Computed values

DFT (r2SCAN) run on Nb₃C₂N in P3̄m1 finished: atomic volume = 11.1 Å³/atom
DFT (r2SCAN) run on Np2Co2In in P4/mbm finished: atomic volume = 19.4 Å³/atom
DFT (r2SCAN) run on Mn4TlAs3 in P4/mmm finished: atomic volume = 21.8 Å³/atom
r2SCAN+D4 run on Ge₂Sb₂Te₃Se₂ in P3̄m1 finished: atomic volume = 27.9 Å³/atom
r2SCAN+rVV10 run on magnesium thioaluminate in I4̄ finished: atomic volume = 21.8 Å³/atom; vs experiment: MgAl2S4 (Pnma): volume = 19.10 Å³/atom (diffraction)
r2SCAN+U run on CuCoO₃ in P1 finished: atomic volume = 9.0 Å³/atom
DFT (r2SCAN) run on CaGaSn in P6₃/mmc finished: atomic volume = 25.6 Å³/atom
r2SCAN+D4 run on trifluorophosphine oxide in P3̄m1 finished: atomic volume = 14.3 Å³/atom
DFT (r2SCAN) run on Th₇Al₃ in P6₃mc, no spin finished: atomic volume = 29.8 Å³/atom
DFT (PBE) run on LiScRh₂ in Fm3̄m finished: atomic volume = 14.8 Å³/atom
DFT (r2SCAN) run on CuMn₂InTe₄ in I4̄2m finished: atomic volume = 30.8 Å³/atom
r2SCAN+rVV10 run on Th₆O₆Te₅Cl₂ in I4mm finished: atomic volume = 21.8 Å³/atom
hybrid DFT (HSE06) run on Cu₂FeTiS₄ in P4̄m2 finished: atomic volume = 19.3 Å³/atom
DFT (PBE) run on Na₂CdGeS₄ in Pc finished: atomic volume = 26.2 Å³/atom
DFT (PBE) run on Fe₅Sc₃O₁₂ in P1 finished: atomic volume = 10.9 Å³/atom
DFT (r2SCAN) run on KCu₃S₃ in P4/nmm finished: atomic volume = 18.8 Å³/atom
r2SCAN+U+rVV10 run on Cs3W2Cl9 in P-3m1 finished: atomic volume = 28.6 Å³/atom; vs experiment: Cs3W2Cl9 (P63/mmc): volume = 28.83 Å³/atom (diffraction)
r2SCAN+U run on LiV4O4F in P21/m finished: atomic volume = 9.8 Å³/atom
r2SCAN0 run on Ba₂MgF₆ in I4/m finished: atomic volume = 14.9 Å³/atom
DFT (r2SCAN) run on Ho₃Os₄Ge₁₃ in Pm3̄n finished: atomic volume = 18.3 Å³/atom
r2SCAN+rVV10 run on CoSb2-type rhodium diphosphide finished: atomic volume = 15.0 Å³/atom
DFT (PBE) run on Ba3CrS5 in P63/mcm finished: atomic volume = 25.0 Å³/atom
r2SCAN+rVV10 run on stannous sulfide in Cmc2₁ finished: atomic volume = 24.7 Å³/atom; vs experiment: SnS (Pnma): volume = 24.54 Å³/atom (diffraction)
r2SCANh run on TmCuS2 in Pnma finished: atomic volume = 20.0 Å³/atom; vs experiment: volume = 20.40 Å³/atom (diffraction)
DFT (PBEsol) run on Pt₅RhO₈ in P4̄m2 finished: atomic volume = 12.3 Å³/atom
DFT (r2SCAN) run on K2LiAs in Cmcm finished: atomic volume = 30.4 Å³/atom
r2SCAN+rVV10 run on Sn(OH)Br in C2/m finished: atomic volume = 18.4 Å³/atom
DFT (r2SCAN) run on NaBi₃O₄Cl₂ in Amm2 finished: atomic volume = 18.5 Å³/atom
hybrid DFT (HSE06) run on NaAuF₆ in R3̄ finished: atomic volume = 16.1 Å³/atom
hybrid DFT (HSE06) run on sodium lanthanum disulfide in P4/mmm finished: atomic volume = 24.8 Å³/atom
DFT (r2SCAN) run on rubidium niobate in I4/mmm, no spin finished: atomic volume = 34.1 Å³/atom; vs experiment: RbNbO3 (P-1): volume = 17.24 Å³/atom (diffraction)
r2SCAN+U run on NaCoTi₂O₆ in Cm, no spin finished: atomic volume = 12.5 Å³/atom